DFT results

scalar-relativistic MP2 run on pair of neutral B and K atoms in vacuum, lowest electronic state found, relative to the separate atoms (remark: not checked against measurements) finished: energy relative to the separated atoms at R = 0.07 Å = 12162.5 eV, energy relative to the separated atoms at R = 0.1 Å = 7206.0 eV, energy relative to the separated atoms at R = 0.125 Å = 5079.8 eV, energy relative to the separated atoms at R = 0.15 Å = 3773.1 eV, energy relative to the separated atoms at R = 0.2 Å = 2290.5 eV, energy relative to the separated atoms at R = 0.25 Å = 1482.0 eV
DFT (PBEsol) run on monoclinic ZrO2, space group P21/c, doped with yttrium (6.25% of cation sites) and containing 1.56% compensating oxygen vacancies, clamped to the polar phase's (001) plane at -1% biaxial strain, in its own lowest orientation, one quasi-random Zr30Y2O63 cell (remark: not checked against measurements) finished: total energy relative to the ferroelectric orthorhombic (Pca2_1) film = -30.3 meV per formula unit
transition-state theory on rev-vdW-DF2//r2SCAN+rVV10 run on amorphous TiO2 with 4.1 OH/nm², H2 adsorbed on a full inhibitor layer of acetic acid (bound by AcOH + OH* → C2H3O2* + H2O; 4.1 per nm²), 1.46 nm² cell (remark: r2SCAN+rVV10 missed its lab check on layers' densities and losses; one patch of a glass that a learned potential made) finished: lg(k_des/s⁻¹), molecular desorption, T = 350 °C = 13.0, lg(k_des/s⁻¹), molecular desorption, T = 450 °C = 13.0
DFT (PBEsol) run on CsCl-type LuPd finished: cell parameter a = 3.390 Å [measured: a = 3.422 Å (diffraction)]
ωB97M-V//ωB97X-D3(BJ) run on the gas-phase dissociative ionization e⁻ + SnF2(OH) → SnF(OH)⁺ + F + 2 e⁻ (remark: not checked against measurements) finished: thermodynamic threshold (T = 0 K) = 12.91 eV
RPBE//r2SCAN+rVV10 run on otherwise H-covered Ge(001)-2×1, reaction SiH4(g) → SiH3* + H* (dissociative adsorption) at the two atoms of one dimer (bare Ge and bare Ge), 2.56 nm² cell (remark: r2SCAN+rVV10 missed its lab check on barriers) finished: energy barrier measured from the adsorbed state = 0.52 eV, transition state energy with respect to the isolated reactants = 0.72 eV, activation energy of the reverse reaction = 1.70 eV, energetic span of the reaction path (largest rise from any state to a later one) = 0.72 eV
rev-vdW-DF2 run on interstitial oxygen just below the silicon-terminated (10-12) surface of NbSi2, 1.0 O atoms/nm², most stable site up to 2.15 Å deep (remark: this method missed its lab check on pure metals) finished: E_abs(O) relative to gas-phase H2O minus H2 (negative = energetically favorable) = 0.51 eV, E_rel with respect to O_ads = 2.06 eV
vdW-DF2 run on SiH2I2 on θ-TaN(0001), clean Ta-terminated slab, coverage 1.12 per nm², reacted: split into SiH2 (on Ta) and 2 × I (on Ta), 2 I-Si bonds opened (remark: the surface is metastable, as it has a lower form) finished: shortest Si_ads–Ta_surf bond distance = 2.57 Å
r2SCAN+rVV10 run on Sn(NMe2)4 adsorbed on α-cristobalite SiO2(101) with 4.9 Si-CH3 per nm², coverage 0.61 per nm², intact (remark: at best metastable, as a reacted form is lower in r2SCAN+rVV10) finished: net Bader charge of the adsorbate = 0.02 e, vacuum level shift upon adsorption = -0.07 eV
PBEsol on r2SCAN geometries run on hexagonal NbN (P-6m2, #187), copper replacing nitrogen (remark: not checked against measurements) finished: solution energy of Cu relative to bulk Cu and N2 = 8.16 eV
LAK on r2SCAN geometries run on amorphous In-Ga mixed oxide with a molar In-to-Ga ratio of 1:1, metal with the most spin at an O vacancy (charge +1) (remark: not checked against measurements; a learned potential made the glass; the isotropic part lacks core polarization; such forms are almost never the stable ones; some sites may ionize in a larger cell; some sites aren't minima in HSE06) finished: isotropic ⁶⁹Ga hyperfine coupling (mean over 14 sites where that is Ga) = 1798 MHz, isotropic ⁶⁹Ga hyperfine coupling (lowest of 14 sites where that is Ga) = 723 MHz, isotropic ⁶⁹Ga hyperfine coupling (highest of 14 sites where that is Ga) = 3628 MHz, scatter (1σ) of the isotropic ⁶⁹Ga hyperfine coupling (over 14 sites where that is Ga) = 829 MHz, isotropic ⁶⁹Ga hyperfine coupling (mean over the 11 sites where it's bonded to 3 O) = 1908 MHz, isotropic ⁶⁹Ga hyperfine coupling (mean over the 3 sites where it's bonded to 4 O) = 1399 MHz
harmonic transition-state theory on optB88-vdW//rev-vdW-DF2 run on reaction Co(cyclo[C(CHCH3)CHCHCHCH])(EtCp)* → Co(EtCp)* + cyclo[C(CHCH3)CHCHCHCH]* on Co(0001) (remark: the same calculation in rev-vdW-DF2 missed its lab check on barriers) finished: log10 of the rate constant of the forward reaction in s⁻¹ at 200 °C = 5.1, log10 of the rate constant of the forward reaction in s⁻¹ at 300 °C = 6.6, log10 of the rate constant of the forward reaction in s⁻¹ at 400 °C = 7.6, log10(k_rev/s⁻¹) at 300 °C, per site at unit coverages = -2.1